DFT results

GeSi<sub>5</sub>C<sub>6</sub> in Cm, Al<sub>Si</sub> (site 4 of 5), 4% Al-doped by HSE06+D3(BJ) -> DOS near E<sub>F</sub> (about ±0.4 eV) 0.054 states/eV per atom
SrRh<sub>2</sub>SiGe in Cmme, Sb<sub>Si</sub>, 1/6 substitution by HSE12s -> DOS near E<sub>F</sub> (about ±0.4 eV) 0.389 states/eV per atom
LiPb<sub>2</sub>Cl<sub>5</sub> in P1 by PBEsol -> calculated band gap E<sub>g</sub> 3.06 eV
HgMnO<sub>3</sub> in R-3, neutral Mn<sub>Hg</sub>, 30-site supercell by r2SCAN+rVV10 -> total magnetization of the cell 5 μ_B, maximum spin magnetic moment on a single atom 4.218 μ_B
α-gallium trifluoride by PBEsol -> average volume per atom 11.8 Å^3/atom [observed: volume = 11.77 Å³/atom (293 K, diffraction)]
Pd<sub>2</sub>Te<sub>3</sub> in R-3m, (10-11) face, film 14.3 angstroms in thickness by r2SCAN -> work function φ 4.88 eV
Y<sub>8</sub>CN<sub>3</sub> in R-3m, La<sub>Y</sub> (next to 3 N), 1/32 substitution by r2SCAN -> DOS near E<sub>F</sub> (about ±0.4 eV) 0.701 states/eV per atom
CsAuTeSe2 in C2/c, (001) surface, 7.3 Å film by r2SCAN -> ionization energy 4.78 eV